DFT results

Formula  Symmetry  Case  Method  Result  experiment
Zn₂₈Ir₂₈B  P3, #143  (0001) face, slab: large  RPBE  E_ads(Cl) from RPBE -1.31 eV; RPBE-calculated adsorption energy E_ads for OH -1.40 eV; difference in adsorption energy (Cl minus OH) calculated with the RPBE functional 0.09 eV  -
WVO₅  Pnma, #62  -  HSE06  calculated Eg^dir 2.92 eV  -
Ti₅RbO₈  C2/m, #12  (201̄) face  r²SCAN  Ead (intact H₂, r2SCAN) -0.20 eV  -
BeAg₂SiSe₂S₂  C2, #5  -  r2SCAN+rVV10  net spin moment 0.00 μ_B/atom  -
FeV3N4  P63/mmc  neutral N vacancy, N-rich  r²SCAN  ΔEf 2.14 eV  -
Ti₅C₄O₂  R3̄m, #166  -  r²SCAN  atomic volume 10.7 Å³ per atom  -
HgHfSc₃B₇  P3̄m1, #164  -  r²SCAN  atomic volume 11.4 Å³ per atom  -
CsOs2As2  I4/mmm  -  r²SCAN  K0 57 GPa  -
YTlSe₂  I4/mcm, #140  -  HSE06+D3  atomic volume 27.4 Å³ per atom  -
Ga₇Se₁₀  R32, #155  (101̄0) face, slab: large  the study of adsorption in HSE06+D4 (starting from r2SCAN's structures)  energy of adsorption of CO from the D4-corrected HSE06 hybrid functional -0.71 eV  -
Ge₂SbTe₄  R3̄m, #166  -  r2SCAN+rVV10  D_calc 6.28 g/cm^3; formation energy ΔEcp relative to the most competing phases 35 meV per atom; cohesive energy Ec 3.03 eV per atom; total DOS at the Fermi energy 0.44 per eV per atom  Ge2SbTe4 (amorphous): density 5.9 g/cm³ (film, X-ray reflectometry)
La2CdAs4  P21  -  r²SCAN  E_f -1.09 eV per atom  -
AlB2-type TaB2  P6/mmm  compare: mixture  PBEsol  V0 (PBEsol) 9.03 Å³ per atom; PBEsol formation energy -0.716 eV per atom  volume 8.81 Å³/atom (diffraction), formation enthalpy -50.2 kcal/mol
Bi₆NiLa₁₂Se₅  C2/m, #12  -  r²SCAN  modulus of rigidity 32 GPa; E 81 GPa  -
In₂CoS₄  Fd3̄m, #227  -  r2SCAN+rVV10  K0 81 GPa  -
CuPt₁₄Ge  P4/mmm, #123  (201) face  r²SCAN  surface energy σ 1.65 J/m²  -